Simulation summary

Within HSE06, luzonite-type In3GaAs4 [No. 215] is found to have a computed direct band gap of 0.58 eV. Experimentally, In0.75Ga0.25As (alloy, F-43m) has a band gap of 0.57 eV (12 K, band-to-band photoluminescence peak).
Within r²SCAN, tetragonal AgInGeTe4 [No. 82] is found to have a formation enthalpy of -0.2 eV per atom.
tetragonal Li5RhN4 [No. 83] was studied in PBEsol with the coupling to phonons, where its γ equals 10.03 mJ/(mol K²).
Within r²SCAN, cubic niobium monoxide (NbO) [No. 221] is found to have a shear modulus of 159 GPa and a Young's modulus E of 395 GPa.
Within G0W0@r2SCAN, Ta2O3N [Pn-3m] is found to have a reduction in band dispersion at EF by G₀W₀ corrections to r²SCAN of 18 %, a G0W0 occupied bandwidth (r2SCAN starting point) of 0.79 eV and a G0W0 quasiparticle weight at the Fermi level (r2SCAN starting point) of 0.56.
Within r2SCAN+rVV10, orthorhombic Pt2S5 [No. 47] is found to have a formation enthalpy of -0.1 eV per atom.
Within HSE06, AlTa3S6 [P6322] is found to have a computed band gap Eg of 0.2 eV.
hexagonal niobium disulfide (NbS2) [No. 186] was studied in r2SCAN, from the Fermi surface, where its mean free-carrier plasma frequency ωpl equals 4.31 eV.
Within r2SCAN+U, Sr3Ni2O6 [R-3c] (temperature: 300) (remark: without scattering by spins) is found to have a lattice thermal conductivity along the most conductive direction at 300 K (BTE, r2SCAN+U) of 5.52 W/(m·K), an orientation-averaged κph at 300 K with all elements monoisotopic (Boltzmann transport, r2SCAN with a Hubbard U correction) of 4.99 W/(m·K), a κph,a (300 K, r2SCAN+U BTE) of 4.69 W/(m·K), a κ_lat,b (300 K, BTE, r²SCAN+U) of 4.69 W/(m·K) and a κph ∥ c (300 K, BTE, r2SCAN with Hubbard U) of 5.52 W/(m·K).
rhombohedral Bi6TeO12 [No. 148] (temperature: 300) was studied in r2SCAN+rVV10, where its maximum directional lattice thermal conductivity at 300 K from the Boltzmann transport equation with r2SCAN equals 3.42 W/(m·K), its directionally averaged lattice thermal conductivity κl at 300 K for a monoisotopic composition (Peierls–Boltzmann equation, r2SCAN) equals 2.48 W/(m·K), its four-phonon (4ph) share of scattering among the phonons responsible for heat transport at 300 K from the Peierls–Boltzmann equation in r2SCAN equals 8.8 %, its lattice thermal conductivity along the a axis at 300 K from the Boltzmann transport equation with r2SCAN equals 2.01 W/(m·K), its b-axis κl at T = 300 K obtained by solving the BTE with the r²SCAN functional equals 2.01 W/(m·K) and its c-axis lattice thermal conductivity at 300 K from the Boltzmann transport equation with r2SCAN equals 3.42 W/(m·K).
Within r2SCAN, with independent particles, ThCr2Si2-type BaRu2As2 is found to have an Im(ñ) of the film at 365 nm of 1.61 and a refractive index n of the film at 365 nm of 2.12.
tetragonal Be2SeS [No. 115] was studied in HSE06, where its computed band gap Eg equals 3.4 eV.
Within r²SCAN, the (010) surface of orthorhombic WRe8Ir [No. 38] is found to have a surface energy per unit area of 3.2 J/m².
Within r2SCAN, without spin-orbit coupling, over all directions, Mg4HfN4 [P-1] is found to have a CBM effective mass of 0.35 m_0.
The (10-14) surface of Ta2H3 [R-3c] was studied in r²SCAN, where its surface energy per unit area equals 0.8 J/m².
trigonal Ag6Al7O12 [No. 162] was studied in r²SCAN, where its formation enthalpy equals -2.3 eV per atom.
tetragonal Sc3Te2Se [No. 139] (spin-orbit: if heavy) was studied in Eliashberg theory (on r2SCAN's linear response, with PBEsol's spin-orbit correction), where its isotropic Eliashberg Tc (r2SCAN, SOC-corrected where applicable) equals 3.5 K, its r2SCAN superconducting critical temperature from the anisotropic Eliashberg equations with any spin–orbit coupling (SOC) correction applied equals 4.5 K, its EPC constant λ equals 0.75, its Allen-Dynes logarithmic average frequency ωln (r2SCAN, any SOC correction included) equals 10.3 meV, its γ (r2SCAN, with SOC correction if any) equals 17.16 mJ/(mol K²) and its intrinsic London penetration depth from r²SCAN, with any correction for spin-orbit coupling equals 68 nm.
orthorhombic cesium telluride (Cs2Te) [No. 62] was studied in HSE06, where its computed direct band gap equals 2.65 eV. In experiments on it, the band gap is 3.3 eV.
Y6OsTe2 [P-62m] was studied in r2SCAN+rVV10, where its formation enthalpy equals -0.8 eV per atom.
Within HSE06, tetragonal CdZnO2 [No. 122] is found to have a computed direct band gap of 1.48 eV, a crystallographic density Dx of 6.25 g/cm3 and a decomposition energy (negative if stable) of 30 meV/atom.
hexagonal Zr2AsTe [No. 194] (spin-orbit: if heavy) was studied in the Boltzmann equation for a metal (r2SCAN, scaled by Ziman's formula, with PBEsol's spin-orbit correction), where its phonon contribution to the resistivity at 77 K from Ziman's formula with the r2SCAN functional and any spin-orbit coupling (SOC) correction equals 7.60 micro-ohm cm.
magnesium metagermanate ilmenite (temperature: 300) was studied in r²SCAN, where its c-axis lattice thermal conductivity at 300 K from the Boltzmann transport equation with r2SCAN equals 14.68 W/(m·K).
cubic NaBaNb2O6 [No. 225] was studied in r²SCAN, where its crystallographic density Dx equals 5.61 g/cm3, its decomposition energy (negative if stable) equals -4 meV/atom, its E_coh per atom equals 6.22 eV per atom and its total density of states (TDOS) at EF equals 0.18 per eV per atom.
tetragonal Ba2AuP [No. 141] was studied in HSE06, where its computed band gap Eg equals 1.0 eV.